Crystal; Space group; System; measured; Method; Remark; Result
Li₂CuBi intermetallic; Fm3̄m, No. 225; external pressure of 8 GPa; -; WC; -; "D(E) averaged from about 0.2 eV below to about 0.2 eV above EF 0.302 states/eV per atom; ⟨vF⟩ 7.928 10⁵ m/s"
Ru₃IrCo₃ intermetallic; P3m1, No. 156; [0001] axis strained uniaxially by -2%; -; PBE; -; mean strain normal to the load axis 0.499 %
Co3Cu3Al2; R-3m; -; -; PBE; -; net magnetization 0.37 μB/atom
Ta2Si; P-3m1; -; Ta2Si (I4/mcm): formation enthalpy = -30 kcal/mol (298 K); PBEsol; -; enthalpy of formation -0.01 eV per atom
cubic K₂PtBr₆; Fm3̄m, No. 225; +2.4% shear, axes [110] and [001]; -; PET-OMat-S (machine-learned potential); -; "energy relative to the unstrained structure -2.922 meV/atom; shearing stress 0.074 GPa"
ReWS4; P-6m2; -; -; PBE; doubtful: it includes the strain energy of another functional's geometry; enthalpy of formation -0.56 eV per atom
Zn₂GeSnO₆; R3, No. 146; -; -; PBEsol; -; enthalpy of formation -1.64 eV per atom
AlBNP; P3m1, No. 156; -; -; PBE; -; calculated electronic band gap 1.29 eV
Cr2TiS4; C2/m; -2% uniaxial strain along [001]; -; HSE06; -; maximum site-projected spin moment 2.747 μ_B
PtNi₃Al₄ intermetallic; P4/mmm, No. 123; (001) biaxial strain, ε = +0.8%; -; MACE-MPA-0 (machine-learned potential); -; "energy relative to the unstrained structure 0.478 meV/atom; direction-averaged in-plane stress σip (positive for tension) 0.749 GPa"
silver palladium bromide Ag₂PdBr₄; P4/mmm, No. 123; -; -; PBE; -; electron band mass 0.63 m0
MoSSe; -; two-dimensional crystal, isotropic in-plane strain of -1%; -; PBEsol; -; "energy relative to the unstrained structure 3.238 meV/atom; mean normal membrane stress (tension positive) -1.656 N/m"
manganese tin oxide MnSnO₃; R3c, No. 161; -; -; PBEsol; -; calculated electronic band gap 0.00 eV
zinc titanium tin oxide Zn₂TiSnO₆; R3, No. 146; -; -; PBE; doubtful: it includes the strain energy of another functional's geometry; enthalpy of formation -1.90 eV per atom
Zr₂SeTe₃; P3m1, No. 156; +2.4% axial strain along [11̄00] at fixed cross-section; -; rVV10; -; "average nearest-neighbor distance 2.891 angstrom; shortest bond length from Zr to its first coordination sphere 2.748 angstrom; longest Zr bond length in the first coordination shell 3.019 angstrom"
LiFePO₄; I4̄, No. 82; -; LiFePO4 (orthorhombic olivine, Pnma): saturation moment per atom = 0.6286 μB (single crystal, in a saturating field, 5 K, pulsed-field magnetization); PBE; -; net magnetization 0.57 μB/atom